DFT results

At the PET-OMat-S (machine-learned potential) level, InGaAlN3 (space group P3m1) (-3% isotropic strain within the (11-20) plane) shows a strain energy Es of 24.84 meV per atom and a ⟨σ∥⟩ (tension positive) of -10.46 GPa.
According to rev-vdW-DF2, Sr4GeTeI2 (space group P2/m) (+3% uniaxial deformation along [100]) (remark: doubtful: the gap is so narrow that the bands may be crossed or inverted) has a theoretical VBM–CBM gap of 0.06 eV.
At the r2SCANh+SOC level, Ag8SF6 (space group R-3) shows an atomic volume of 16.0 Å³/atom.
At the MVS level, TiPt4Al (space group Cmmm) (+1% biaxial strain in the (001) plane) shows a D(E) averaged from about 0.2 eV below to about 0.2 eV above EF of 0.440 states/eV per atom.
According to LDA, Cd2Y (space group Fd-3m) has an atomic volume of 22.2 Å³/atom. When Cd2Y (P-3m1) is measured, the volume is 24.09 Å³/atom (diffraction).
At the PET-OMAD-S (machine-learned potential) level, Sr3CaSb4N4 (space group Cm) shows a transverse sound velocity vt of the polycrystalline aggregate of 2.284 km/s and a Debye characteristic temperature from elastic data of 267.6 K.
At the r²SCAN level, Ni2RhAl (space group P4/mmm) shows a theoretical density of 8.557 g/cm^3, an average nearest-neighbor distance ⟨dNN⟩ of 2.514 Å, a length of lattice vector a of 3.555 Å, a unit cell dimension c of 3.797 Å and an average nearest-neighbor distance at the 12-coordinate Ni site of 2.572 Å.
According to r²SCAN, ScSbSe (space group I4/mmm) has an atomic volume of 23.1 Å³/atom.